| compound | symmetry | case | method | remark | result | observed |
|---|---|---|---|---|---|---|
| Zr3VC4 | Pm-3m, #221 | - | PBEsol | - | electronic density of states near the Fermi level (within about 0.2 eV) 0.337 states/eV per atom | - |
| γ-copper(I) chloride | - | +1.5% biaxial strain in the (110) plane | CHGNet 0.3.0+D3(BJ) (machine-learned potential) | without LO-TO splitting | highest-frequency Γ mode without LO–TO splitting 150 cm⁻¹ | unstrained CuCl (F-43m): highest zone-centre phonon 173 cm⁻¹ (single crystal, 80 K, Raman) |